Calculated properties

HSE06 predicts that trigonal InGaAlP3 (space group P3m1) (on the lattice of InGaAlAs3) has a calculated Eg^dir of 1.468 eV. PBE+D3(BJ) gives monoclinic HfPtS4 (space group P2/m) (+2.4% biaxial strain in the (100) plane, other dimensions held) a lowest zone-center optical phonon frequency (negative if imaginary) of -75.25 cm⁻¹. PBEsol predicts that trigonal TiSiC2 (space group P3m1) has a bulk modulus B of 190 GPa. r2SCAN gives orthorhombic Li2CoGaF7 (space group Imma) a net spin moment of 0.3 μB/atom. PBEsol predicts that orthorhombic FeGe2 (space group Fmmm) has an atomic volume of 14 Å3/atom. MACE-MPA-0 (machine-learned potential) predicts that monoclinic HfTaNbN3 (space group Cm) has a lowest zone-center optical phonon frequency (negative if imaginary) of 105.6 cm⁻¹. PBEsol gives zinc-blende CdTe (space group F-43m) (on the lattice of HgTe) a directional harmonic mean hole mass ⟨1/mh*⟩⁻¹ of 0.134 m₀. Experiment gives unstrained CdTe (F-43m) a hole mass of 0.72 mₑ (of the heavy hole). WC gives tetragonal RuPdGe (space group P4/nmm) a calculated band gap Eg of 0.0 eV. PBEsol predicts that In2Ga3AlSb6 (space group Pmm2) (-2.4% biaxial strain in the (100) plane) (remark: doubtful) has a strain energy per atom of 10.05 meV per atom. GLLB-SC predicts that WMo3S6Se2 (space group Pm) (-0.5% uniaxial strain along [010]) has a directional harmonic mean hole mass ⟨1/mh*⟩⁻¹ of 0.800 m₀. r2SCAN predicts that CdMg3O4 (space group P-4m2) has a D_calc of 4.024 g/cm^3, a unit-cell edge length a of 3.301 Å and an average Mg-site bond length (4 nearest neighbors) of 1.979 Å. HSE06 predicts that a freestanding sheet of PtSe2 has an E_vac − E_VBM of 6.2 eV. r2SCAN predicts that a freestanding sheet of In4TeSeS2 (+2% uniaxial strain in its plane, at right angles to a shortest lattice vector, other dimensions held) (remark: doubtful) has an electron affinity χ of 4.5 eV. PBEsol predicts that a sheet of Bi2Te2Se (+0.8% biaxial strain in its plane) has a strain energy per atom of 0.909 meV per atom and an average in-plane stress (tensile positive) of 0.602 N/m. PBE+D3 gives rhombohedral BaCaF2I2 (space group R3m) an E_f of -3.1 eV atom⁻¹. PBE gives Li5VP2O9 (space group I4/mcm) (+0.5% biaxial strain in the (100) plane) a largest atomic spin magnetic moment of 1.842 Bohr magnetons, a strain energy per atom of 0.119 meV per atom and an average in-plane stress (tensile positive) of 0.841 GPa. PBEsol gives orthorhombic SnGe (space group Pmna) a N(E) within ~0.2 eV of EF of 0.106 states/eV per atom. r²SCAN+D3(BJ) predicts that TaMo3S5Se3 (space group P3m1) (+3% biaxial strain in the (0001) plane) has an atomic volume of 20 Å3/atom. revPBE predicts that monoclinic Ga4N3As (space group Cm) has a N(E) within ~0.2 eV of EF of 0.082 states/eV per atom. AM05 gives LaZn2 (space group Imma) (-0.8% biaxial strain in the (001) plane) a N(E) within ~0.2 eV of EF of 0.850 states/eV per atom. MACE-MPA-0 (machine-learned potential) predicts that cubic TiO2 (space group Fd-3m) (-2.4% biaxial strain in the (001) plane) has an atomic volume of 25 Å3/atom. As measured, unstrained TiO2 (P42/mnm) has a volume of 10.41 Å³/atom (diffraction). PET-MAD-S 1.6+D3(BJ) (machine-learned potential) gives rhombohedral GaAlO3 (space group R-3) (+1.6% biaxial strain in the (0001) plane, other dimensions held) (remark: without LO-TO splitting) an ω_max(Γ) of 696 cm⁻¹. PBEsol predicts that C3Si2 (space group R3m) has a unit-cell edge length a of 2.990 Å, a lattice parameter c of 37.52 Å, a D_calc of 3.162 g/cm^3, a mean NN distance of 1.732 Å, a minimum first-shell distance around C of 1.532 Å and a longest center-to-vertex distance in the C coordination polyhedron of 1.884 Å. SevenNet-l3i5+D3(BJ) (machine-learned potential) predicts that rhombohedral ScGa2AlS6 (space group R3) has an E_f of -1.1 eV atom⁻¹. PBE gives a freestanding sheet of NbWSe4 (+0.5% biaxial strain in its plane) a N(E) within ~0.2 eV of EF of 0.567 states/eV per atom. r2SCAN predicts that tetragonal YInF6 (space group P4/mmm) (-1.5% biaxial strain in the (110) plane) has a strain energy per atom of 3.750 meV per atom and an average in-plane stress (tensile positive) of -2.142 GPa. GFN1-xTB (tight binding) gives hexagonal WSeS (space group P-6m2) a calculated Eg^dir of 1.790 eV. When WSeS (alloy, P63/mmc) is measured, the optical gap is 1.77 eV (1 layer, micro-photoluminescence peak). rVV10 predicts that hexagonal Ga2NBr (space group P-6m2) has a calculated band gap Eg of 0.4 eV. HSE06@PBE gives orthorhombic W3MoO12 (space group Pmm2) (+1.5% biaxial strain in the (100) plane) a calculated Eg^dir of 1.983 eV. BLYP gives cubic perovskite KBiO3 (space group Pm-3m) a calculated band gap Eg of 0.0 eV. When KBiO3 (phase not stated) is measured, the band gap is 2.04 eV. PBEsol gives half-Heusler TiNiGe (space group F-43m) (remark: without LO-TO splitting) an ω_max(Γ) of 289 cm⁻¹. PET-MAD-S 1.6 (machine-learned potential) gives cubic PtSi (space group P2_13) (remark: without LO-TO splitting) an ω_max(Γ) of 294 cm⁻¹.